Relaxed structures from a DFT study of C on Se's site in GeSe (Pnma)

They can include metastable forms and reference structures, such as a clean host or a free molecule. Learned potentials proposed many of the starting structures, and made any amorphous part.

A periodic cell (CGe24Se23), relaxed in r2SCAN+rVV10 with forces of up to 0.22 eV/Å left:
48
Lattice="0 -3.7969 -9.0978 0 -11.3908 0 -10.9665 0 -4.5489" pbc="T T T"
Ge -9.623 -10.486 -13.061
Ge -9.635 -6.566 -13.087
Ge -10.331 -14.241 -12.676
Se -9.293 -8.514 -11.46
Se -9.296 -12.339 -11.285
Se -9.274 -4.734 -11.315
Ge -6.761 -8.452 -10.986
Ge -6.759 -12.574 -10.826
Ge -6.716 -4.363 -10.848
Ge -1.402 -12.39 -9.529
Ge -1.314 -8.57 -9.501
Ge -1.458 -4.731 -9.511
C -6.978 -2.795 -9.55
Se -7.013 -10.417 -9.32
Se -7.022 -6.532 -9.303
Se -3.973 -12.395 -9.108
Se -3.997 -4.797 -9.106
Se -3.818 -8.59 -9.011
Ge -8.891 -2.791 -8.849
Ge -9.406 -10.413 -8.624
Ge -9.421 -6.63 -8.634
Ge -5.53 -2.866 -8.14
Ge -4.306 -10.548 -7.408
Ge -4.295 -6.666 -7.387
Se -8.955 -12.385 -7.088
Se -9.052 -4.633 -7.09
Se -9.083 -8.519 -6.929
Se -1.796 -10.489 -6.752
Se -1.77 -6.63 -6.754
Se -1.608 -2.855 -6.696
Ge -6.698 -4.713 -6.187
Ge -6.607 -12.257 -6.103
Ge -6.652 -8.561 -6.087
Ge -1.338 -8.547 -5.14
Ge -1.266 -4.748 -5.052
Ge -1.244 -12.336 -5.046
Se -7.129 -2.822 -4.55
Se -3.716 -12.416 -4.468
Se -7.307 -10.426 -4.545
Se -7.146 -6.644 -4.474
Se -3.736 -4.774 -4.451
Se -3.754 -8.571 -4.434
Ge -4.076 -10.526 -2.816
Ge -4.086 -6.681 -2.737
Ge -4.092 -2.908 -2.749
Se -1.62 -10.468 -2.142
Se -1.586 -6.689 -2.102
Se -1.619 -2.869 -2.099
